First-principles data

According to LDA, BaO6SnSrTi (space group Pmmm, #47) has a calculated smallest direct gap of 2.904 eV. At the HSE06@PBE level, SnSiO4 (space group Cc) (+2.4% uniaxial strain along [010]) shows a calculated smallest direct gap of 5.080 eV. According to GW (G0W0 from PBE), MgS (space group Fm-3m, #225) (on the lattice of MgSe) has a calculated smallest direct gap of 3.797 eV. At the PBE level, BaSrTi2O6 (space group Fm-3m) (+3% biaxial strain in the (111) plane, other dimensions held) shows a calculated smallest direct gap of 1.536 eV. In experiments on BaSrTi2O6 (alloy, Pm-3m), the smallest direct gap is 3.96 eV (film, optical transmittance). According to LDA, O6Pb2TiZr (space group Pmm2, #25) (+1% biaxial strain in the (100) plane, other dimensions held) has a calculated smallest direct gap of 2.195 eV. At the GW (G0W0 from PBE) level, GeIn2O7Si (space group Cm, #8) (+1.5% biaxial strain in the (100) plane) shows a calculated smallest direct gap of 3.831 eV. At the HSE06@PBE level, Ca2In2O5 (space group Ima2, #46) (+0.5% biaxial strain in the (001) plane) shows a calculated smallest direct gap of 2.223 eV. At the TASK level, AsMgNa (space group P4/nmm, #129) (at 2 GPa) shows a calculated smallest direct gap of 3.002 eV. At the GLLB-SC level, MgZn3O4 (space group P-43m) (+3% uniaxial strain along [001], other dimensions held) shows a calculated smallest direct gap of 3.045 eV. When MgZn3O4 (alloy, P63mc) is measured, the band gap is 3.83 eV (film, optical absorption). According to GW (G0W0 from PBE), Pb2AlTaO6 (space group P4/mmm) has a calculated smallest direct gap of 2.811 eV. According to HSE06@PBE, O5SnW (space group Pm, #6) has a calculated smallest direct gap of 2.646 eV. According to GW (G0W0 from LDA), zinc-blende GaN (+2.25% uniaxial strain along [111], other dimensions held) has a calculated smallest direct gap of 2.511 eV. Experiment gives unstrained GaN (zincblende, F-43m) a band gap of 3.24 eV (300 K, direct).